Computed values

crystal & symmetry & system & method & remark & result & measured \\
\hline
LuScGe2O7 & C2 & - & DFT-PBEsol & - & bulk modulus 138 GPa & - \\
orthorhombic Ga3 Ti1 V2 & Cmmm & -1.2% [010] uniaxial strain & DFT-r2SCAN & - & mean atomic volume 14 Å^3/atom & - \\
InGaSSe & Cm & -1.5% biaxial strain in the (001) plane & r2SCAN+D3(BJ) & - & elastic strain energy 2.526 meV/atom; average in-plane normal stress (+ tensile, − compressive) -1.169 GPa & - \\
tetragonal Cs2 Se4 Tl1 V1 & I-42m & - & MACE-MPA-0 (machine-learned potential) & - & lowest ω$_{opt}$(Γ) (< 0 if imaginary) 10.55 cm-1 & - \\
rhombohedral C1 Pb8 Si7 & R3m & - & DFT-PBEsol & - & C$_{33}$ 90.22 GPa; C$_{44}$ 16.46 GPa; polycrystalline Poisson's ratio ν (Hill average) 0.318; polycrystalline P-wave velocity 3.319 km/s; transverse acoustic velocity v$_{T}$ in polycrystalline form 1.715 km/s; θ$_{D}$ from the mean sound velocity 188.1 K & - \\
monoclinic Hg1 Mg1 Te4 Zn2 & Pm & - & DFT-r2SCAN & - & mass density 5.707 g/cm3; mean nearest-neighbour distance 2.691 Å; lattice constant a 7.692 Å; lattice parameter b 4.461 Å; c lattice constant 7.775 Å; lattice angle β of the conventional cell 109.2 ° & - \\
tetragonal Br4 Cu2 Zn1 & P-42m & under 1.5 GPa & AM05 & without LO-TO splitting & highest optical phonon frequency at Γ 223 cm-1 & - \\
monoclinic Fe1 Na1 S4 Ti1 & Cm & under 2.5 GPa & DFT-PBEsol & - & lowest ω$_{opt}$(Γ) (< 0 if imaginary) 93.99 cm-1 & - \\
trigonal Cd3 Hg1 Mg2 S6 & P3m1 & - & DFT-r2SCAN & - & lowest ω$_{opt}$(Γ) (< 0 if imaginary) 21.11 cm-1; κ$_{l}$,avg (300 K) 4.098 W/m-K; average κ$_{L}$ at 300 K (isotopically pure) 4.223 W/m-K & - \\
trigonal Be1 S4 Zn3 & P3m1 & - & DFT-r2SCAN & without LO-TO splitting & highest optical phonon frequency at Γ 584 cm-1 & - \\
monoclinic Ag2 Mg1 & C2/c & - & DFT-PBEsol & - & mean atomic volume 17 Å^3/atom & - \\
NiSn & P63/mmc & - & PET-OMat-S (machine-learned potential) & - & frequency of the highest optical mode at Γ in the computed cell 250.4 cm-1 & - \\
Ra2SrCaBr8 & C2/m & +3% uniaxial strain along [010] & MS-PBEl & - & mean atomic volume 38 Å^3/atom & - \\
PtB & I4/mmm & - & DFT-PBEsol & - & lowest ω$_{opt}$(Γ) (< 0 if imaginary) 115.9 cm-1; ab-plane electron-phonon resistivity at 300 K 7.278 μΩ cm; c-axis resistivity due to electron-phonon scattering at 300 K 17.85 μΩ cm; electron-phonon coupling constant λ 0.108; electronic mean free path at T = 300 K 40.27 nm & - \\
tetragonal Bi2 Cu1 Ga3 Se2 & P-4m2 & - & r2SCAN+D4 & - & electronic DOS in a window of about ±0.2 eV centered on the Fermi energy 0.114 states/eV per atom & - \\
rhombohedral F6 Hg1 Pb1 & R-3 & - & DFT-HSE06 & doubtful: it relaxed to a cell whose proportions differ from the given one's by over 8% & theoretical energy gap 3.0 eV & - \\
tetragonal La1 Sn2 Y1 & P4/mmm & - & rMS-RPBEl & - & heat of formation -0.7 eV atom⁻¹ & - \\
rhombohedral Ag1 Ga1 Sr1 Zn1 & R3m & - & DFT-PBEsol & - & bulk modulus 47 GPa & - \\
orthorhombic Sc1 Zn2 & Imma & in the unit cell of TmZn$_{2}$ & PBEsol+SOC & - & electronic DOS in a window of about ±0.4 eV centered on the Fermi energy 0.754 states/eV per atom & - \\
B20 manganese silicide & P2$_{1}$3 & - & DFT-HSE06 & doubtful & mean atomic volume 13 Å^3/atom & volume 11.84 Å³/atom (diffraction) \\
orthorhombic O4 Sn3 Zn1 & Amm2 & - & MACE-MPA-0+D3(BJ) (machine-learned potential) & without LO-TO splitting & highest optical phonon frequency at Γ 494 cm-1 & - \\
monoclinic La1 O8 Sc1 Ta2 & C2 & - & PBE0-1/3 & - & theoretical smallest valence-to-conduction band gap at the same k-point 7.096 eV & - \\
rhombohedral Cd1 Mg1 S5 Zn3 & R3m & - & DFT-r2SCAN & - & total (electronic + ionic) dielectric constant 8 & - \\
tetragonal Pt1 Rh4 & I4/m & in the unit cell of Rh$_{4}$Ni & DFT-PBEsol & - & lowest ω$_{opt}$(Γ) (< 0 if imaginary) 179.2 cm-1 & - \\